Calculated properties

Compound, Space group, Theory, Remark, ΔHf [eV per atom], experiment
TeSe2, C2, HSE06+D3(BJ), -, -0.01, -
N4Sc4Zr, I4/m, GGA-PBEsol, -, -1.84, -
SnAuAgIn, I-4m2, GGA-PBEsol, -, -0.02, -
N5Nb3V2, P-6m2, r²SCAN, -, -1.28, -
LaIr2In2, I4/mmm, vdW-DF3-opt2, -, -0.27, -
Al3BP4, R3m, HSE, -, -0.46, -
CoAl2, P4/mmm, HSE, -, -0.29, -
Pt7Sc, Fm-3m, MACE-MPA-0 (machine-learned potential), -, -0.53, -
CsY2TlTe4, P-6m2, DFT-LDA, -, -1.27, -
MoSi2Zr3, Fmm2, HSE, -, -0.70, -
Y5Ta2O12, C2/m, HSE, -, -3.48, -
Cu3Nb2Ni3Ru3Ta, P-1, r²SCAN, -, -0.19, -
Sc2ZnGeO6, R3, SevenNet-0 (machine-learned potential), -, -2.56, -
C2InNb4P, P-6m2, r²SCAN, -, -0.75, -
RuTi2Zn, P4/mmm, rev-vdW-DF2, -, -0.46, -
GaSc4N5, Imm2, r²SCAN, -, -1.57, -
AlCuLaSi2, I4mm, BLYP, -, -0.35, -
HgP4Sn2Zn, I-4, PET-OMAD-S (machine-learned potential), -, -0.08, -
HfNb2TiN2, Pm, r2SCAN+SOC, -, -1.23, -
C2GeMo4Si, P-6m2, GGA-PBEsol, -, -0.19, -
Al3Cu2, P-3m1, PBEsol+D3(BJ), -, -0.14, -
Tl2Ga2S3Te, P3m1, MACE-MPA-0+D3(BJ) (machine-learned potential), -, -0.30, -
As4W3, I4/mmm, TM, -, 0.06, -
Ca3Ag2Ga, P4/mmm, DFT-LDA, -, -0.39, -
MgRuZn, Imma, rSCAN, doubtful: it includes the strain energy of another functional's geometry, -0.13, -
Mo3TaW, I4mm, r²SCAN, -, -0.12, -
indium phosphide, P-6m2, RPA@r2SCAN, -, 0.13, "InP (F-43m): formation enthalpy -70.2 kJ/mol, or -0.364 eV per atom (give or take 0.023, from red phosphorus, at 298 K, by solution calorimetry in liquid tin)"
Ni3Pd, I4/mmm, MACE-MPA-0 (machine-learned potential), -, 0.04, -
Rh2Sc3, P-3m1, HSE, doubtful: it includes the strain energy of another functional's geometry, -0.94, -
Ga2InN3Zr6, C2/m, DFT-LDA, doubtful: it includes the strain energy of another functional's geometry, -1.44, -
ClMgPSr, P3m1, PET-OMAD-S+D3(BJ) (machine-learned potential), -, -1.51, -
MgS8Si2Zn3, R-3m, AM05, doubtful: it includes the strain energy of another functional's geometry, -0.58, -